Calculated properties

PBE predicts that PtCs2Cl3Br3 in R3m, No. 160 has a formation energy from the elements of -1.2 eV per atom.
PBE gives LiNa3C2O6 in Cm, No. 8 (remark: doubtful: it includes the strain energy of another functional's geometry) a formation energy from the elements of -1.7 eV per atom.
PBE+D4 predicts that an isolated sheet of Bi2Te3-type In2Te3 in R-3m, No. 166 (1 layer) has a formation energy from the elements of -0.2 eV per atom.
PBEsol predicts that NbTa2TiC4 in Cmmm, No. 65 has a formation energy from the elements of -0.8 eV per atom.
PBEsol gives Pd4S in P-421c a formation energy from the elements of -0.2 eV per atom. Measurements on it find a formation enthalpy of -16.5 kcal/mol, or -0.143 eV/atom (298 K).
PBE gives NbSSe in R3m, No. 160 (remark: doubtful: it includes the strain energy of another functional's geometry) a formation energy from the elements of -0.9 eV per atom.
r2SCAN predicts that Cu3AgO2 in R-3m has a formation energy from the elements of -0.4 eV per atom.
PBEsol gives Sn3Ge4C in P-43m, No. 215 a formation energy from the elements of 0.4 eV per atom.
PBEsol predicts that Ag6AsPS6 in R3 has a formation energy from the elements of -0.1 eV per atom.
PBE gives GaIn3AlP5 in Pm, No. 6 a formation energy from the elements of -0.3 eV per atom.
LDA predicts that ZnPtZr4 in C2/m, No. 12 has a formation energy from the elements of -0.5 eV per atom.
PBE gives Co2MoTa3 in Fmm2, No. 42 a formation energy from the elements of -0.2 eV per atom.
PET-MAD-S 1.6 (machine-learned potential) predicts that an isolated sheet of MoSeTe in P2_1/m, No. 11 (1 layer) (remark: doubtful: it includes the strain energy of another functional's geometry) has a formation energy from the elements of -0.5 eV per atom.
PBEsol predicts that Sn4SSe7 in C2 (remark: doubtful: it includes the strain energy of another functional's geometry) has a formation energy from the elements of -0.3 eV per atom.
r2SCAN gives Sc2GeSiO7 in Cm (remark: doubtful: it includes the strain energy of another functional's geometry) a formation energy from the elements of -3.1 eV per atom.
PBE+D3(BJ) predicts that hexagonal Lu2O3 (remark: doubtful: it includes the strain energy of another functional's geometry) has a formation energy from the elements of -3.6 eV per atom. In the lab, Lu2O3 (Ia-3) shows a formation enthalpy of -1878 kJ/mol, or -3.893 eV/atom (powder, 298 K, combustion calorimetry).